Simulation summary

At the r²SCAN+D3(BJ) level, cubic CuMg (Pm3̄m) shows a V/N of 14.8 Å³/atom. According to DFT-PBEsol, trigonal SnHf₃O₈ (P3m1) has a V/N of 29.5 Å³/atom. In experiments on KAuF4 (I4/mcm), the volume is 17.01 Å³/atom (diffraction). According to DFT-PBE, KAuF4 (I4/mcm) has a V/N of 18.5 Å³/atom. According to DFT-PBEsol, hexagonal Y₃CdAlS₇ (P6₃) (ε_biax = +0.75% in the (0001) plane) has a V/N of 20.6 Å³/atom. At the DFT-PBE level, trigonal MgHgZn₂S₄ (P3m1) (ε_biax = -1.2% in the (0001) plane) shows a V/N of 22.2 Å³/atom. When TiN (Fm-3m) is measured, the volume is 9.51 Å³/atom (diffraction). At the DFT-r2SCAN level, TiN shows a V/N of 9.5 Å³/atom. In experiments on unstrained Ca2SiO4 (P21/c), the volume is 12.24 Å³/atom (diffraction). At the rigid-ion Morse (force field) level, K2NiF4-type Ca₂SiO₄ (I4/mmm) (ε_biax = +1% in the (110) plane) shows a V/N of 11.2 Å³/atom. According to DFT-PBEsol, tetragonal HfZr₃O₈ (P4̄m2) has a V/N of 11.0 Å³/atom. When RbO4I (I41/a) at ambient pressure is measured, the volume is 19.04 Å³/atom (diffraction). At the AM05 level, cubic RbO₄I (F4̄3m) (P = 3 GPa) shows a V/N of 21.1 Å³/atom. At the MACE-MPA-0 (machine-learned potential) level, rhombohedral BiSbTe₃ (R3m) (remark: doubtful: it relaxed to a cell whose proportions differ from the given one's by over 8%) shows a V/N of 32.9 Å³/atom. According to rev-vdW-DF2, tetragonal Pb₄SSe₃ (P4/mmm) has a V/N of 28.7 Å³/atom. At the DFT-PBE level, tetragonal TiVO₄ (I4̄m2) (+2.4% [001] uniaxial strain) shows a V/N of 11.4 Å³/atom. According to PET-OMat-S (machine-learned potential), trigonal HfW₂Mo₃N₆ (P3̄m1) has a V/N of 10.4 Å³/atom. At the DFT-PBEsol level, orthorhombic InBiGaAlSb₄ (Ama2) shows a V/N of 33.6 Å³/atom. According to MACE-MPA-0 (machine-learned potential), B2 RhAl (Pm-3m) has a V/N of 13.5 Å³/atom. According to MACE-MPA-0 (machine-learned potential), Mg4Ga2O7 (P63/mmc) (at 16 GPa) has a V/N of 10.6 Å³/atom. At the SevenNet-0 (machine-learned potential) level, orthorhombic Mn₃Fe₃Ga₂ (Amm2) (ε_biax = +3% in the (010) plane) shows a V/N of 12.6 Å³/atom. At the MACE-MPA-0 (machine-learned potential) level, BaAu2Se4 (I41/a) (remark: doubtful: it relaxed to a cell whose proportions differ from the given one's by over 8%) shows a V/N of 29.5 Å³/atom. In the lab, unstrained Cu2ZnSnS4 (I-4) shows a volume of 20.02 Å³/atom (293 K, diffraction). According to DFT-PBE, Cu2ZnSnS4 (I-4) (+0.8% uniaxial strain along [001]) has a V/N of 20.5 Å³/atom. According to PET-MAD-S 1.6 (machine-learned potential), TiWVC2 (R3m) has a V/N of 11.1 Å³/atom. At the vdW-DF-C09 level, monoclinic HfWTi₂O₈ (Pm) (ε_biax = +0.5% in the (001) plane) shows a V/N of 11.2 Å³/atom. At the DFT-PBE level, cubic Mg₂LiGe (F4̄3m) shows a V/N of 19.1 Å³/atom. In experiments on AgAsSe2 (R-3m) at ambient pressure, the volume is 22.54 Å³/atom (diffraction). At the DFT-PBE level, rhombohedral AgAsSe₂ (R3̄m) (P = 1.5 GPa) shows a V/N of 21.3 Å³/atom. When unstrained Y3TaO7 (C2221) is measured, the volume is 13.17 Å³/atom (diffraction). According to PET-OMat-S (machine-learned potential), orthorhombic Y₃TaO₇ (Cmcm) (ε_biax = -2% in the (001) plane) has a V/N of 13.1 Å³/atom.